First-principles data

[rev-vdW-DF2] B2NP [P3m1], pressurized to 2 GPa: average volume per atom = 10 Å³ per atom
[WC] HfTi4Se10 [P-3m1], pressurized to 6 GPa: D(E) averaged from about 0.4 eV below to about 0.4 eV above EF = 0.297 states/eV per atom
[rigid-ion Morse (force field)] MgTi2O5 [Cmc21] (remark: doubtful: it relaxed to a cell whose proportions differ from the given one's by over 8%): average volume per atom = 12 Å³ per atom; vs observed: MgTi2O5 (Cmcm): volume = 11.37 Å³/atom (diffraction)
[MACE-MPA-0 (machine-learned potential)] Nb4WC2N3 [P-6m2]: K0 = 392 GPa
[HSE06@PBE] RbLiMgF4 [P4/mmm], pressurized to 8 GPa: theoretical smallest valence-to-conduction band gap at the same k-point = 8.171 eV
[PBEsol] calcite LuBO3 [R-3c] (remark: without LO-TO splitting): top zone-centre optical mode = 1230 cm-1
[PET-MAD-S 1.6 (machine-learned potential)] LiAgCl2 [R-3m] (remark: without LO-TO splitting): top zone-centre optical mode = 277 cm-1
[GFN1-xTB (tight binding)] Si3Ge7 [Cm]: θD from the mean sound velocity = 344.8 K
[WC] HfTeF2 [P4/mmm] (remark: without LO-TO splitting): top zone-centre optical mode = 442 cm-1
[rigid-ion Morse (force field)] Mg2TiSiO6 [R3], +3% uniaxial strain along [0001]: average volume per atom = 10 Å³ per atom
[PET-OMat-S (machine-learned potential)] Si5Ge7 [C2]: θD from the mean sound velocity = 395.8 K
[MACE-MPA-0 (machine-learned potential)] ZrTiO4 [P2/c], (010)-plane biaxial strain: +1%: average volume per atom = 14 Å³ per atom
[PBE] TaAl12 [Im-3]: mass density = 3.726 g/cm3, ⟨dNN⟩ = 2.777 Å, lattice parameter along the a axis = 7.662 Å, mean bond length between the Ta site and its 12 nearest neighbours = 2.777 Å
[SCAN] hcp Ti: D(E) averaged from about 0.2 eV below to about 0.2 eV above EF = 0.923 states/eV per atom
[Stillinger-Weber (force field)] HgZnTe2 [R3m], (11-20) plane strained biaxially by +3.6%, remaining dimensions unchanged: lowest q = 0 optical phonon frequency ν_opt (minus sign if imaginary) = 49.08 cm-1
[PBE] Hg2CrGe2 [Imm2] (remark: doubtful: it includes the strain energy of another functional's geometry): heat of formation = 0.4 eV per atom
[GFN1-xTB (tight binding)] Mo4SSe6Te [Pm], +1.5% uniaxial strain along [010] (remark: doubtful: it relaxed to a cell whose proportions differ from the given one's by over 8%): theoretical smallest valence-to-conduction band gap at the same k-point = 1.028 eV
[TPSS] L12 MnZn3 (remark: not the ground state): average volume per atom = 13 Å³ per atom; vs observed: volume = 14.38 Å³/atom (diffraction)
[PBEsol] Ta3Ni2Al4 [C222]: mass density = 9.323 g/cm3, ⟨dNN⟩ = 2.548 Å, lattice parameter along the a axis = 4.865 Å, b lattice parameter = 8.387 Å, lattice constant c = 6.706 Å, average distance from the Ta site to its first coordination shell = 2.798 Å
[r2SCAN] AlTaO4 [Cmc21] (remark: doubtful: it includes the strain energy of another functional's geometry): heat of formation = -2.9 eV per atom
[mBJ] rutile FeF2 [P42/mnm]: magnetization M = 0.0 μB/atom; vs observed: FeF2 (amorphous): saturation moment per atom = 1.3 μB (film, approximate; saturated at high field, below 21 K, magnetization)
[PBE] Rb2Te [P63/mmc]: theoretical smallest valence-to-conduction band gap at the same k-point = 1.741 eV
[HSE06] GeS [Pnma], constrained to the GeSe lattice: theoretical electronic band gap = 2.1 eV; vs observed: unstrained GeS (phase not stated): band gap = 1.65 eV (indirect, bulk)
[LDA] NaCl-type GdBi, (111)-plane biaxial strain: +1.6%: magnetization M = 3.5 μB/atom
[r2SCAN] Ag2CuSn [Pmn21]: maximum first-shell Ag–neighbour separation r_max = 3.013 Å
[PBE] TiNi2Al [Fm-3m]: D(E) averaged from about 0.2 eV below to about 0.2 eV above EF = 0.875 states/eV per atom, average band velocity magnitude at EF = 3.032 10⁵ m/s
[PBE0] hexagonal Ge2Sb2Te5, pressurized to 3 GPa (remark: doubtful: the run may have ended in a false, metastable or unconverged electronic or spin state): theoretical smallest valence-to-conduction band gap at the same k-point = 0.518 eV; vs observed: Ge2Sb2Te5 (hexagonal, P-3m1) at ambient pressure: optical gap = 0.5 eV
[HSE06] InAlPSb [Pmm2], constrained to the GaAlPSb lattice: theoretical electronic band gap = 1.1 eV
[PBE] wurtzite InSb, (11-20)-plane biaxial strain: +3.6%: average volume per atom = 38 Å³ per atom; vs observed: unstrained InSb (F-43m): volume = 33.85 Å³/atom (diffraction)
[PBE] FeNi5 [P-3m1], pressurized to 4 GPa: D(E) averaged from about 0.2 eV below to about 0.2 eV above EF = 1.354 states/eV per atom, spin polarization P close to the Fermi level = -73.72 %, largest atomic spin magnetic moment = 2.515 Bohr magnetons
[vdW-DF2] CdZn2SeTe2 [Cm]: electron effective mass m* = 0.06 m0
[PBEsol] WIn2B2 [Imm2], sheared by +1.12% between the [100] and [010] axes: ⟨dNN⟩ = 2.105 Å, shortest B–neighbor distance in the first coordination shell = 1.718 Å, maximum first-shell B–neighbour separation r_max = 1.718 Å